Calculated properties

Q: What does r2SCAN+rVV10 give for Hg₂GeSe₄ (space group I-4)?
A: The atomic volume is 26.4 Å^3/atom.
As measured, Hg2GeSe4 (I-4) has a volume of 25.93 Å³/atom (diffraction).

Q: What does DFT (r2SCAN) give for Al₃Co₄Lu₄ (space group Pm)?
A: The density ρ is 8.59 g/cm3, the cohesive energy per atom is 4.45 eV per atom and the electronic density of states at the Fermi level N(EF) is 0.584 per eV per atom.

Task: estimate the r2SCAN+rVV10 result for portlandite CaO₂H₂.
Answer: formation energy from the elements -2.05 eV per atom
As measured, it has a formation enthalpy of -235.8 kcal/mol (portlandite, 298 K).

Q: What does hybrid DFT (HSE06) give for LiSi₂N₃ (space group Cmc2₁)?
A: The calculated bandgap is 6.50 eV.
Measurements on LiSi2N3 (Cmc21) find a band gap of 6.4 eV (powder).